LiEuF3 [Pnma, no. 62]; r2SCAN+U, with Eu²⁺ and U = 5 eV; Eg (r2SCAN+U, 4f electrons included): 3.92 eV
CsCl-type VTc; r²SCAN; formation enthalpy: -0.45 eV per atom
lutetium tantalate [I4_1/amd, no. 141]; r²SCAN; formation enthalpy: -3.37 eV per atom
bismuth scandate [R3c, no. 161]; r²SCAN; volumetric mass density: 7.27 g/cm3; ΔE vs. competing phases: 27 meV atom⁻¹; energy of cohesion: 5.51 eV per atom
CsBaAlF6 [F-43m, no. 216]; HSE06; formation enthalpy: -3.65 eV per atom
FeRhSb5Se [P1, no. 1]; HSE06; calculated VBM–CBM gap: 0.55 eV
Ba2GeTe2Se2 [P2_1/m, no. 11]; r2SCAN+rVV10; cell volume per atom: 33.8 Å³ per atom; vs measured: volume 33.13 Å³/atom (diffraction)
KBiIn2O6 [C2/m, no. 12]; r²SCAN; formation enthalpy: -1.51 eV per atom
Li2HgCdO2BrCl [Pmma, no. 51]; PBE; volumetric mass density: 5.16 g/cm3; ΔE vs. competing phases: 34 meV atom⁻¹
LiMo2O4 [R3m, no. 160]; r²SCAN; cell volume per atom: 10.6 Å³ per atom
manganese(III) arsenate [C2/c, no. 15], transition: Curie; r2SCAN fit to orders, mean field; mean-field TC from exchange constants fitted to the energies of magnetic configurations: 33 K
ScCo3B [Pm-3m]; PBE; cell volume per atom: 11.5 Å³ per atom